Calculated properties

LaHf2Pd9 (space group P4/mmm), neutral La-on-Pd antisite (site 3 of 4), 24-atom cell | GGA-PBEsol | density of states within about 0.4 eV of the Fermi energy 0.397 states/eV per atom
Sn2GaY6 (space group P-62m), (10-10) surface, 14.2 Å thick film | BEEF-vdW (remark: doubtful: it includes the strain energy of another functional's geometry) | surface energy σ 1.06 J/m²
ThNa2F6 (space group P-31m), neutral point defect V_F, 27-atom supercell, referenced to the pure elements | GGA-PBEsol (remark: doubtful: the cell isn't fully relaxed) | formation energy 6.43 eV
Ag2MgSiSSe3 (space group Cm), (010) surface, 4.1 Å thick film | SevenNet-0+D3(BJ) (machine-learned potential) | surface energy σ 0.55 J/m²
TiSe2 (space group P6_3/mmc), 2D sheet, number of layers: 1 | r2SCAN+D3(BJ) | heat of formation -1.21 eV atom⁻¹
GaIn4As5 (space group I-4), neutral point defect V_In, 40 atoms per supercell | r²SCAN | average outward relaxation of the first-neighbor shell around the defect -0.295 angstrom | maximum host-atom displacement 0.363 angstrom
CoFeSi (space group Pnma), (010) surface, 3.7 Å thick film | PBEsol+DMFT | computed E_gap 0.00 eV
hexagonal NiAgO2 (space group P6_3/mmc), neutral point defect V_Ni, 32 atoms per supercell | HISS (remark: doubtful: the cells may differ in a second way, such as a distortion that only some of them made, so their differences needn't come from the stated change) | maximum site-projected spin moment 1.342 Bohr magnetons
Pd2ErSi2 (space group I4/mmm) | HSE | density of states within about 0.4 eV of the Fermi energy 0.387 states/eV per atom | spin polarization near EF -2.95 % | maximum site-projected spin moment 3.023 Bohr magnetons; vs expt.: ordered moment = 8.2 μB (for Er, 166Er Mössbauer hyperfine field)
WMo5N3 (space group P3m1), neutral N vacancy (site 1 of 3), 36-atom cell, from the pure elements | r2SCAN+SOC (remark: doubtful: it includes the strain energy of another functional's geometry) | formation energy 1.58 eV
V2Ni3 (space group Cmcm) | GGA-PBEsol | density of states within about 0.2 eV of the Fermi energy 1.097 states/eV per atom | spin polarization near EF -5.87 % | shear modulus (VRH average) 78.42 GPa | isotropic Young's modulus in the Voigt–Reuss–Hill (VRH) scheme 210.1 GPa | maximum site-projected spin moment 0.442 Bohr magnetons | ν_VRH 0.339
Bi3Ba (space group Pm-3m) | HISS | density of states within about 0.2 eV of the Fermi energy 0.530 states/eV per atom